In the lab, YCo3B2 (P6/mmm) shows a = 5.031, c = 3.036 Å (polycrystal, powder XRD). YCo$_{3}$B$_{2}$ (space group P6/mmm, No. 191) was studied in r²SCAN, where its lattice parameter c equals 2.943 Å.
Experiment gives Zr2Co (I4/mcm) a = 6.36, c = 5.514 Å (303 K, powder XRD). Zr$_{2}$Co (space group I4/mcm, No. 140) was studied in r²SCAN, where its lattice parameter c equals 5.599 Å.
In the lab, FeI2 (P-3m1) shows a = 4.04, c = 6.74 Å (CdI2 type). Within GGA-PBEsol, FeI2 (space group P-3m1) is found to have a lattice parameter c of 6.700 Å.
monoclinic barium orthotitanate was studied in r²SCAN, where its lattice parameter c equals 11.878 Å and its interaxial angle β equals 117.47 °.
Experiment gives BaC2 (I4/mmm) a = 4.41, c = 7.07 Å (CaC2 type). Within HSE, tetragonal barium acetylide (space group I4/mmm, No. 139) is found to have a lattice parameter c of 7.217 Å.
When Pt2Si (I4/mmm) is measured, a = 3.93, c = 5.92 Å (ZrH2 type). α-diplatinum silicide was studied in GGA-PBEsol, where its lattice parameter c equals 5.935 Å.
As measured, Bi2Se3 (R-3m) has a = 4.14, c = 28.6 Å (Sb2Te3 type). Within r²SCAN, rhombohedral Bi2Se3 (space group R-3m) is found to have a lattice parameter c of 30.222 Å.
As measured, Pt2Al3 (P-3m1) has a = 4.207, c = 5.173 Å (Ni2Al3 type, powder XRD with LaB6 standard). Pt$_{2}$Al$_{3}$ (space group P-3m1, No. 164) was studied in GGA-PBEsol, where its lattice parameter c equals 5.184 Å.